DFT results

Crystal  Symmetry  Case  Method  Remark  Result  observed
AlFeMnMo (110) surface  F4̄3m  6.1 Å film  PBEsol  -  net moment 0.52 μB per atom  -
CaRh2GaSi  P4/nmm  (100) surface, 6.2 Å film  PBEsol  -  surface energy 1.50 J/m²  -
MgN₄Zr₃  I4/mmm  -  r2SCAN  -  lattice constant a 4.528 Å; lattice constant c 9.110 Å  -
Cl₂Co₂O₃Te  -  sheet  PBEsol  -  computed gap between filled and empty levels 0.118 eV  -
C₂Cr₃  Cmcm  Sb on the Cr site (site 1 of 2), 1 in 18  PBEsol  -  substitution energy 6.28 eV  -
InIr₄Ti₃  P4/mmm  Hg on the In site, 1 in 4  MS1  doubtful: it includes the strain energy of another functional's geometry  substitution energy 0.88 eV  -
CaTa2O6  C2/m  -  HSE06  -  computed widest gap near the Fermi level 5.895 eV; computed gap between filled and empty levels 5.895 eV  CaTa2O6 (phase not stated): band gap = 4.0 eV
NdCoGe2  Cmcm  (001) surface, 4.1 Å film  PBEsol+SOC  -  density of states within about 0.2 eV of the Fermi level 1.915 states/eV per atom; largest spin moment on one atom 3.121 μB; largest orbital moment on one atom, in size 2.301 μB  -
Br₁₂Cs₄PbSn₃  I4/m  -  mBEEF  -  hole mass (harmonic mean over directions) 0.139 m_e  -
Cd2Zn2S3Te  R3m  (11-20) surface, 10.1 Å film  WC  -  electron affinity 3.87 eV  -
Ge₃Ti₂Zn (010) surface  Amm2  7.3 Å film  LDA  doubtful: it includes the strain energy of another functional's geometry  surface energy 2.14 J/m²  -
TaFeRhZn  F-43m  -  MACE-MPA-0 (machine-learned potential)  -  volume 14.0 Å³ per atom  -
C₃Ta₅V  P3m1  neutral antisite vanadium on the Ta sublattice (site 3 of 5), 36-atom cell, from the pure elements  HSE06  doubtful: it includes the strain energy of another functional's geometry  defect formation energy 0.57 eV  -
AgS₂Sb  P2/c  -  HSE06  -  volume 22.4 Å³ per atom  AgS2Sb (C2/c): volume = 23.17 Å³/atom (diffraction)
F₆Mn₂Sn  P3̄1m  neutral Mn vacancy, 27-atom cell, from the pure elements  r2SCAN  -  defect formation energy 2.40 eV  -
BaIn₃Pt (100) surface  I4mm  4.8 Å film  PBEsol  -  computed band gap 0.00 eV  -
BrRhTe  C2/m  sheet, 2 layers  HSE06+D3  -  electron affinity 4.18 eV  -
O₃Sr₂Zn  Pnma  P on the O site (site 1 of 3), 1 in 24  BLYP+D3(BJ)  -  net spin moment of the cell 1 μB; largest spin moment on one atom 0.536 μB  -
C₃NbTaTi₂ (112̄0) surface  R3m  7.7 Å film  r2SCAN  -  surface energy 3.31 J/m²  -
TiPt6Ga  P4/mmm  neutral He interstitial, 32-atom cell, from the pure elements  PBEsol  -  defect formation energy 4.14 eV  -
NaLaFeWO6  P21  Ca substituting for La, 1 in 4  r2SCAN  -  substitution energy 1.13 eV  -
L12 PdCu3  Pm-3m  (311) surface, 6.6 Å film  r2SCAN+SOC  doubtful  density of states within about 0.2 eV of the Fermi level 0.344 states/eV per atom  -
Mn2CoSn  F-43m  -  PBEsol  doubtful  density of states within about 0.4 eV of the Fermi level 0.981 states/eV per atom; spin polarisation near the Fermi level 51.93 %; largest spin moment on one atom 2.970 μB  -
CTe₂Y₄ (001) surface  C2/m  7.3 Å film  PBEsol  -  work function 2.87 eV  -
La₂NiRu₃  R3̄m  neutral antisite Ru on the La sublattice, 24-atom cell, from the pure elements  r2SCAN+rVV10  -  defect formation energy 3.12 eV  -
BiCuS₂SrTe  Cmcm  -  PBEsol  -  volume 25.8 Å³ per atom  -
Cu₂NiPd (112̄0) surface  R3̄m  6.5 Å film  r2SCAN  -  density of states within about 0.2 eV of the Fermi level 0.638 states/eV per atom; spin polarisation near the Fermi level -42.98 %; largest spin moment on one atom 0.939 μB  -
AlGaS₄Sr  P4/nbm  Sn on the Al site, 1 in 4  TM  -  net spin moment of the cell 0.998 μB; largest spin moment on one atom 0.197 μB  -
L12 TiPd3  Pm-3m  Cd substituting for Pd, 1 in 24  LDA  doubtful: it includes the strain energy of another functional's geometry  substitution energy 1.67 eV  -
perovskite NaO₃Os (001) surface  -  10.6 Å film  TM  -  density of states within about 0.2 eV of the Fermi level 0.437 states/eV per atom  -
InMg₂N₄Sb  Pmn2₁  Ge on the Sb site, 1 in 4  HSE06  -  computed widest gap near the Fermi level 1.615 eV; computed gap between filled and empty levels 0.525 eV; net spin moment of the cell 1 μB; largest spin moment on one atom 0.444 μB  -
I₆Li₂Te  R3̄  sheet, 1 layer  MGGAC  doubtful  mean electron mass 2.63 electron masses  -